Calculated properties

PET-OMAD-S (machine-learned potential) run on RbAlO2 (Fd-3m) finished: V/N = 16.3 Å³ per atom [expt.: volume = 15.47 Å³/atom (diffraction)]
DFT-PBEsol run on Pt2Pd2GeSi3 (Pm, no. 6) finished: V/N = 15.1 Å³ per atom